Computed values

- trigonal HgIn2Se4 (mercury indium selenide) in P3m1: a Pourbaix diagram (r²SCAN+rVV10, with tabulated energies of ions and oxides) worst-case fractional loss of atoms except O and H by dissolution or volatilisation at pH 1 for potentials from −0.7 to 0.7 V 86 %, volume of oxygen-bearing solid products relative to the original volume at the maximum Pourbaix decomposition energy (pH 1, −0.7 to 0.7 V) 0.0, worst-case Pourbaix instability (pH = 1, E = −0.7 to 0.7 V) 0.66 eV per atom